Within rev-vdW-DF2, rhombohedral LaH2Br in R-3m is found to have a lowest q = 0 optical phonon frequency ν_opt (minus sign if imaginary) of 41.37 cm⁻¹.
orthorhombic Cu2ZnGeSe4 (CZGSe) in Pmn2_1 (+1.6% (100) biaxial strain) was studied in DFT-PBEsol, where its strain energy equals 3.960 meV atom⁻¹ and its mean in-plane stress σ∥ (positive = tensile) equals 1.907 GPa.
rhombohedral MgGeH6 in R-3 was studied in MN12-SX, where its computed smallest valence-to-conduction band gap at the same k-point equals 1.617 eV.
AgZn5 in Cmmm was studied in DFT (r2SCAN), where its compression modulus equals 93 GPa.
Ni3Sn in Pmmn was studied in MACE-MPA-0 (machine-learned potential), where its atomic volume equals 13 Å³ per atom. In experiments on Ni3Sn (Fm-3m), the volume is 13.37 Å³/atom (diffraction).
Within DFT (LDA), Pb2CdZnO2S2 in P3m1 is found to have an atomic volume of 20 Å³ per atom.
A 2D slab of WMoS3Se (in-plane uniaxial ε = -1%, ⊥ shortest lattice translation) was studied in DFT (r2SCAN), where its lowest q = 0 optical phonon frequency ν_opt (minus sign if imaginary) equals 129.0 cm⁻¹.
Within PET-OMat-S (machine-learned potential), tetragonal Ni2AuZn in P4/mmm (at 2.5 gigapascals) is found to have an atomic volume of 13 Å³ per atom.
wurtzite-stannite Cu2CdGeS4 in Pmn21 (+1.6% uniaxial strain along [001], other dimensions held) was studied in DFT-PBEsol, where its hole conductivity effective mass (directional harmonic mean) equals 0.290 m0, its strain energy equals 2.057 meV atom⁻¹ and its σ (uniaxial, tension positive) equals 2.289 GPa.
Within PET-OMat-S (machine-learned potential), orthorhombic Cu6MgGe in Cmmm (Cmmm ordered phase) is found to have an isotropic shear modulus μ (Hill approximation) of 28.01 GPa, a Young's modulus E in the Hill approximation of 77.43 GPa, an ω_max(Γ) of the simulation cell of 301.6 cm⁻¹, a relative energy vs. P4/mmm ordering of 5.066 meV atom⁻¹, a Poisson's ratio (Voigt–Reuss–Hill average) of 0.383 and a longitudinal wave speed cL in a polycrystal of 4.388 km s⁻¹.
Within LAK, rhombohedral Ru2PtAl4 in R-3m is found to have a formation energy from the elements of -0.7 eV atom⁻¹.
monoclinic C2H12F6N6Ti in C2/m (-1.2% (001) biaxial strain) was studied in DFT (LDA), where its computed band gap equals 2.7 eV.
hexagonal CeNiAl in P-62m (in the CeNiCd lattice) was studied in hybrid DFT (HSE06) (remark: doubtful: the average over energy may be far from the value at the Fermi level itself, and can even change the other way), where its DOS near EF (about ±0.2 eV) equals 0.556 states/eV per atom.
orthorhombic V11Fe in Immm was studied in DFT (r2SCAN), where its compression modulus equals 203 GPa.
CoIn2GeO6 in R3 was studied in CHGNet 0.3.0 (machine-learned potential) (remark: without LO-TO splitting), where its highest optical phonon frequency at Γ equals 536 cm⁻¹.
Within DFT (r2SCAN), rhombohedral CaGeTe2O8 in R-3m is found to have a density of 4.858 g/cm3, a ⟨dNN⟩ of 1.903 Å, a lattice constant a of 5.873 Å, a c-axis lattice parameter of 17.02 Å and a mean Te-site bond distance (CN = 4) of 1.898 Å.
Within DFT-PBEsol, cubic TaNiCo4 in F-43m is found to have a spin polarisation near the Fermi level of -66.24 % and a maximum spin magnetic moment on a single atom of 0.968 μB.
Within DFT-PBEsol, L21 FeCo2Ge (+2% biaxial strain in (001), no Poisson relaxation) is found to have a mean carrier speed at the Fermi energy of 2.079 10⁵ m/s, a spin polarisation near the Fermi level of -66.53 %, a maximum spin magnetic moment on a single atom of 2.815 μB, a strain energy of 11.40 meV atom⁻¹ and a mean in-plane stress σ∥ (positive = tensile) of 8.085 GPa.
Na2YSbTe4 in P2/m was studied in MACE-MPA-0 (machine-learned potential), where its isotropic shear modulus μ (Hill approximation) equals 15.33 GPa, its Young's modulus E in the Hill approximation equals 37.98 GPa, its Poisson's ratio (Voigt–Reuss–Hill average) equals 0.239, its longitudinal wave speed cL in a polycrystal equals 3.013 km s⁻¹, its speed of sound (shear waves, polycrystal) equals 1.764 km s⁻¹ and its θD from elastic constants equals 182.8 K.
cubic V12As3P in Fm-3 was studied in DFT-PBEsol, where its formation energy from the elements equals -0.6 eV atom⁻¹.
Within hybrid DFT (HSE06), tetragonal MgLa2Li3Al4 in P-4m2 (in the MgLa2Zn3Al4 lattice) is found to have a compression modulus of 59 GPa.
trigonal Pt3Ir2Co5 in P3m1 was studied in vdW-DF-cx, where its DOS near EF (about ±0.2 eV) equals 1.254 states/eV per atom, its spin polarisation near the Fermi level equals -13.83 % and its maximum spin magnetic moment on a single atom equals 1.780 μB.
orthorhombic FePdNi in Ama2 was studied in PET-OMat-S (machine-learned potential), where its isotropic shear modulus μ (Hill approximation) equals 44.21 GPa, its Young's modulus E in the Hill approximation equals 121.4 GPa, its E − E(Amm2) equals 7.63 meV atom⁻¹, its Poisson's ratio (Voigt–Reuss–Hill average) equals 0.373, its longitudinal wave speed cL in a polycrystal equals 4.789 km s⁻¹ and its speed of sound (shear waves, polycrystal) equals 2.156 km s⁻¹.
tetragonal Er3Co2Zn in P4/mmm was studied in PET-OMat-S (machine-learned potential) (remark: without LO-TO splitting), where its highest optical phonon frequency at Γ equals 154 cm⁻¹.